First-principles data

zinc blende InSb / r2SCAN / modulus of rigidity: 23 GPa / E-modulus: 58 GPa [expt.: shear modulus 22.1 GPa (isotropic average of measured elastic constants), Young's modulus 61.9 GPa (zincblende, isotropic polycrystal average)]